Simulation summary

Calculations on monoclinic germanium disulfide in P21/c with SCAN+rVV10 yield a cell volume per atom of 24 Å^3/atom. As measured, GeS2 (I-42d) has a volume of 22.88 Å³/atom (diffraction).
Calculations on Mn2FeCo in Pmm2 (at 4 GPa) with rev-vdW-DF2 yield a DOS within ~0.2 eV of EF of 1.141 states/eV per atom and an average vF of 2.792 10⁵ m/s.
Calculations on MoPt3 in P4/mmm with DFT-LDA yield a DOS within ~0.2 eV of EF of 0.754 states/eV per atom and an average vF of 5.375 10⁵ m/s.
Calculations on tetragonal ordered Hf0.25Zr0.5Ti0.25O2 in I-42m ((001) plane strained biaxially by +2%) with HSE06 hybrid DFT yield a calculated direct gap Eg,dir of 5.195 eV, an E_strained − E_unstrained of 14.13 meV/atom and a ⟨σ∥⟩ (tension positive) of 10.07 GPa.
With DFT (PBEsol), we obtain for tetragonal VRhPtZn in I-4m2 (remark: doubtful: it relaxed to a cell whose proportions differ from the given one's by over 8%) a cell volume per atom of 14 Å^3/atom.
Calculations on tetragonal Sr2ScSbO6 in I4/m (+1.6% (110) biaxial strain, out-of-plane dimension fixed) with DD-r2SCANH yield a calculated E_gap of 6.5 eV.
With MACE-MPA-0 (machine-learned potential), we obtain for orthorhombic Sc3TiN4 in Cmmm a cell volume per atom of 11 Å^3/atom.
With r2SCAN meta-GGA, we obtain for CuIr3 in Cmmm (+2.4% uniaxial strain along [100]) a cell volume per atom of 14 Å^3/atom.
Calculations on orthorhombic Zn3Al in Cmmm with HSE06 hybrid DFT (remark: doubtful: it relaxed to a cell whose proportions differ from the given one's by over 8%) yield a softest optical mode frequency at q = 0 (negative if unstable) of 76.28 cm^-1.
With HSE06 hybrid DFT, we obtain for monoclinic Ba2YZrO6 in C2/m ((001) plane strained biaxially by -2.4%) a DOS within ~0.2 eV of EF of 0.695 states/eV per atom, an E_strained − E_unstrained of 10.52 meV/atom and a ⟨σ∥⟩ (tension positive) of -4.641 GPa.
With DFT (PBEsol), we obtain for tetragonal Sr4NBiO in I4mm an enthalpy of formation of -1.2 eV/atom.
Calculations on tetragonal BaLaCuO4 in I4mm ((001) plane strained biaxially by +3%) with HLE17 yield a DOS within ~0.2 eV of EF of 0.265 states/eV per atom.
Calculations on SrZn2AgGa in I4mm (on the lattice of SrZn2InGa) with HSEsol yield a calculated E_gap of 0.0 eV.
Calculations on tetragonal AgAu5Cd2 in I4/mmm with r2SCAN meta-GGA yield a cell volume per atom of 18 Å^3/atom.
Calculations on orthorhombic TiNb2Al9 in Fmmm (at 10 gigapascals) with r2SCAN meta-GGA yield a DOS within ~0.4 eV of EF of 0.254 states/eV per atom.
Calculations on tetragonal Rb2AlH5 in P4/mmm with HSE06 hybrid DFT yield a softest optical mode frequency at q = 0 (negative if unstable) of 68.32 cm^-1.
Calculations on As2Se3 in C2/m (-1.5% uniaxial strain along [010], other dimensions held) with rVV10 yield an E_strained − E_unstrained of 1.816 meV/atom and a uniaxial stress σ (positive in tension) of -1.575 GPa.
Calculations on monoclinic Sc3BiSeTe5 in Cm with rVV10 yield a calculated direct gap Eg,dir of 0.693 eV.
Calculations on tetragonal Ru2AgNi in P4mm with HSE06 hybrid DFT (remark: doubtful: it includes the strain energy of another functional's geometry) yield an enthalpy of formation of 0.4 eV/atom.
Calculations on In2AgSn2 in P-3m1 with DFT (PBEsol) (remark: without LO-TO splitting) yield a highest optical phonon frequency at Γ of 136 cm^-1.
With r2SCAN meta-GGA, we obtain for orthorhombic ordered CaZn0.25Cd0.75Si in Imm2 (remark: doubtful: the cell and its end members may not have kept one structure) an energy relative to the composition-weighted average of CaZnSi and CaCdSi in their P63/mmc forms of 10.09 meV/atom.
With B1WC, we obtain for MgCdGe2P3As in P1 (+4.5% uniaxial strain along [010], other dimensions held) a calculated E_gap of 1.5 eV.
With r2SCAN meta-GGA, we obtain for orthorhombic ordered Cd0.75Zn0.25O in Cmmm a crystal density of 7.822 g/cm³, an a-axis length of 6.551 angstrom, a unit-cell parameter b of 9.201 angstrom, a length of lattice vector c of 3.287 angstrom and an average of the 6 shortest interatomic distances from the Cd site of 2.347 angstrom.
Calculations on tetragonal LiZn2ScSe4 in I-42m (at 1 gigapascals) with HSE06 hybrid DFT yield a cell volume per atom of 24 Å^3/atom.